Simulation summary

Compound  Symmetry  Case  expt.  Theory  Remark  Result
NiO  Fm-3m  -  shear modulus 90.77 GPa (single crystal, 298 K), Young's modulus 220 GPa (298 K, fully dense), C11 270 GPa, C12 125 GPa (298 K, ultrasonic), C44 105 GPa, ordered moment 2 μB (rock salt, for Ni)  PBE  not the ground state  Hill-averaged shear modulus G_H 67.96 GPa; isotropic Young's modulus in the Voigt–Reuss–Hill (VRH) scheme 181.4 GPa; C11 288.6 GPa; C12 129.8 GPa; C44 61.26 GPa; highest spin moment of any atom 1.623 Bohr magnetons
CoNiGeSi  P21  -  -  PBE  -  lattice constant a 4.576 Å; b-axis length 4.555 Å; cell parameter along the c axis 4.585 Å; density 7.588 g/cm^3; mean nearest-neighbor separation 2.369 Å; conventional unit cell angle β 90.54 deg
InNbS4  Cmmm  at 2 GPa  -  PBE  -  lattice constant a 8.366 Å; b-axis length 8.819 Å; cell parameter along the c axis 3.626 Å; density 4.170 g/cm^3; mean nearest-neighbor separation 2.456 Å; shortest bond length from In to its first coordination sphere 2.515 Å
AlB5N4As2  P3m1  -  -  r2SCAN  -  density of electronic states g(E) within roughly 0.4 eV on either side of the Fermi level 0.261 states/eV per atom
Li2IrFeO4  R-3m  at 3 GPa  -  PBE  doubtful: the run may have ended in a false, metastable or unconverged electronic or spin state  ΔV/V -2.216 %
ordered SnS0.5Se1.5  P3m1  -  -  LDA  -  theoretical minimum direct energy gap 0.795 eV
HfZrN  Cmmm  -1.6% biaxial strain in the (100) plane  -  PBEsol  -  distance from nitrogen to the furthest atom in its first coordination sphere 2.225 Å; strain along the (100) plane normal 0.923 %
MoSnS4  Cmmm  at 2 GPa  -  PBEsol  -  atomic volume 20.3 Å3/atom
CrSe2 (chromium diselenide)  P-3m1  ε_biax = -1.5% in the (0001) plane  -  vdW-DF-cx  -  net spin moment 0.73 μ_B/atom
WSiC2  P3m1  -  -  r2SCAN  -  atomic volume 11.6 Å3/atom
Ba2HfMnO6  P4/mmm  -  -  rSCAN  not the ground state  theoretical energy band gap 0.00 eV
Ge2Ga2S5  P-3m1  -  -  rev-vdW-DF2  -  density 4.241 g/cm^3; mean nearest-neighbor separation 2.526 Å; lattice constant a 3.661 Å; cell parameter along the c axis 15.01 Å; mean distance between the S site and its first-shell neighbors 2.600 Å
TiNb2TaO8  Pm  -  -  PBE  -  atomic volume 11.7 Å3/atom
Sc2O2Se  I4/mmm  -  -  LDA  without LO-TO splitting  highest phonon wavenumber at q = 0 (without LO–TO splitting) 627 cm-1
Mg5ZnO6  C2/m  -3.6% uniaxial strain along [100], other dimensions held  -  LDA  -  conduction-band effective mass 0.35 mₑ
PtAl2 (platinum dialuminide)  P4/mmm  -  -  PBE  -  lowest q = 0 optical phonon frequency ν_opt (minus sign if imaginary) 131.4 cm-1